Experiment gives HfSiO4 (amorphous) a static permittivity of 11. Within DFT-PBEsol, HfSiO4 in I-4m2 is found to have a static dielectric constant of 15.7.
RbLaCl4 in R-3m was studied in DFT-PBE, where its formation energy equals -2.30 eV per atom.
HfSnS₂Se₂ in No. 10 was studied in r2SCAN+D3(BJ), where its volume equals 24.5 Å³ per atom.
The Pt_{Ni} defect in D019 ZrNi₃ in No. 194 (1 in 18) was studied in AM05, where its density of states within about 0.4 eV of the Fermi level equals 0.363 states/eV per atom.
Within DFT-PBEsol, a (0 1 0) slab of InGaAlP₃ in No. 8 (5.9 Å film) is found to have a surface energy of 0.88 J/m².
A (112̄0) slab of Ga₂Al₃P₄As in No. 160 (5.8 Å film) was studied in DFT-PBEsol, where its surface energy equals 0.95 J/m².
A nanosheet of SnCuO₂ in No. 99 (2 layers) was studied in DFT (LDA) (remark: doubtful), where its work function equals 5.58 eV.
Within LAK, the neutral Coᵢ defect in CoNi₃Si₈ in No. 47 (24-atom cell, from the pure elements) (remark: doubtful: it includes the strain energy of another functional's geometry) is found to have a formation energy of 0.65 eV.
Experiment gives BiSbSe2Te (alloy, R-3m) a bulk modulus of 46.5 GPa (high-pressure X-ray diffraction). BiSbSe₂Te in No. 160 was studied in PBE+D3(BJ), where its bulk modulus equals 40 GPa.
Within HSE06@PBE, the neutral Al_{Ga} defect in Ga₂AlAs₃ in No. 44 (30-atom cell) is found to have a theoretical widest gap near the Fermi level of 1.447 eV and a theoretical gap between filled and empty levels of 1.447 eV.
Within r2SCAN+rVV10, a (1 1 0) slab of B1 CdO (9.9 Å film) is found to have a work function of 5.04 eV.
Within SevenNet-0 (machine-learned potential), B₂NAs in No. 8 (remark: doubtful: it relaxed to a cell whose proportions differ from the given one's by over 8%) is found to have a volume of 11.4 Å³ per atom.
In experiments on MoSSe (P3m1), the optical gap is 1.68 eV (film, 1 layer, photoluminescence). 2H-MoSSe in P63mc was studied in GFN1-xTB (tight binding) (remark: doubtful: it relaxed to a cell whose proportions differ from the given one's by over 8%), where its theoretical widest gap near the Fermi level equals 1.074 eV and its theoretical gap between filled and empty levels equals 1.074 eV.
A (1 0 0) slab of CaMgH₄ in No. 11 (17.3 Å film) was studied in SCAN, where its electron affinity equals 3.22 eV.
The (100) surface of Ni2GeSi in P21 (18.2 Å film) was studied in RPBE (remark: doubtful: it includes the strain energy of another functional's geometry), where its surface energy equals 0.29 J/m².
A neutral Fe-on-Bi antisite in BiFeO2S in P4mm (30-atom cell) was studied in DFT (LDA), where its net spin moment of the cell equals 5 μB and its largest spin moment on one atom equals 3.965 μB.
The neutral V_{C} defect in Zr₃CN in No. 161 (30-atom cell, from the pure elements) was studied in DFT-PBE, where its formation energy equals 1.61 eV.
Within MACE-MPA-0 (machine-learned potential), the (010) surface of HfNbN2 in C2/m (7.7 Å film) is found to have a surface energy of 2.00 J/m².
Within TPSS, Pb5S3Se2 in Immm is found to have a theoretical smallest direct gap of 0.430 eV.
The neutral V_{Al} defect in Ga₃AlAs₃Sb in No. 6 (32-atom cell, from the pure elements) was studied in DFT (LDA) (remark: doubtful: it includes the strain energy of another functional's geometry), where its formation energy equals 3.17 eV.
Within MS2, the I_{Se} defect (next to 2 Ga and 4 In) in ordered In₀.₅Ga₀.₅Se in No. 123 (1 in 16) is found to have a density of states within about 0.4 eV of the Fermi level of 0.404 states/eV per atom.
Measurements on MgO (Fm-3m) find an electron affinity of 1 eV. Within revTPSS, a (1 1 0) slab of rock-salt MgO (9.0 Å film) is found to have an electron affinity of 2.44 eV.
B2 LuIr in Pm-3m was studied in DFT-PBEsol (remark: doubtful), where its density of states within about 0.4 eV of the Fermi level equals 0.305 states/eV per atom.
A (0 1 0) slab of lautite (CuAsS) (7.7 Å film) was studied in DFT-r2SCAN, where its work function equals 5.17 eV.